Compound & Space group & Case & Theory & Remark & Cell volume per atom [A^3/atom] & experiment \\
\hline
MgZn$_{3}$Te$_{2}$SSe & Amm2 & - & SevenNet-l3i5 (machine-learned potential) & - & 26.5 & - \\
WMoC & P$\bar{3}$m1 & - & HSE06 & - & 12.3 & - \\
Li4NCl & R-3m & -1% biaxial strain in the (0001) plane & rev-vdW-DF2 & - & 12.7 & - \\
Ta$_{6}$Cd$_{3}$Ag & Amm2 & - & r²SCAN & - & 18.7 & - \\
SrAuZn$_{2}$Ga & Imm2 & - & PBEsol+D3(BJ) & - & 19.4 & - \\
AgInSnTe3Se & P1 & - & MACE-MPA-0+D3(BJ) (machine-learned potential) & - & 31.9 & - \\
NbIr$_{3}$ & Pm$\bar{3}$m & - & r2SCAN-L & - & 15.1 & volume = 14.72 Å³/atom (diffraction) \\
Ta$_{6}$CN$_{5}$ & P$\bar{3}$1m & - & HSE12 & - & 10.5 & - \\
TaNbGe3As & Cm & - & r²SCAN & - & 17.8 & - \\
BaAs$_{2}$N & C2/m & - & HISS & - & 22.9 & - \\
AlB2N3 & P-4m2 & +1% biaxial strain in the (001) plane & PET-OMAD-S (machine-learned potential) & - & 7.4 & - \\
LaLuTa2O8 & C2 & - & PBE0-1/3 & - & 12.7 & - \\
CuMnAs & P4/nmm & -2% biaxial strain in the (001) plane & PBEsol & not the ground state & 13.0 & - \\
V$_{2}$GaC & P6$_{3}$/mmc & +3.6% uniaxial strain parallel to [11$\bar{2}$0] & LDA & - & 11.6 & - \\
Pd$_{6}$InSn & Fm$\bar{3}$m & - & PET-OMat-S (machine-learned potential) & - & 16.5 & - \\
Cs$_{2}$MnCl$_{5}$Br & I4mm & - & PBEsol & - & 29.5 & - \\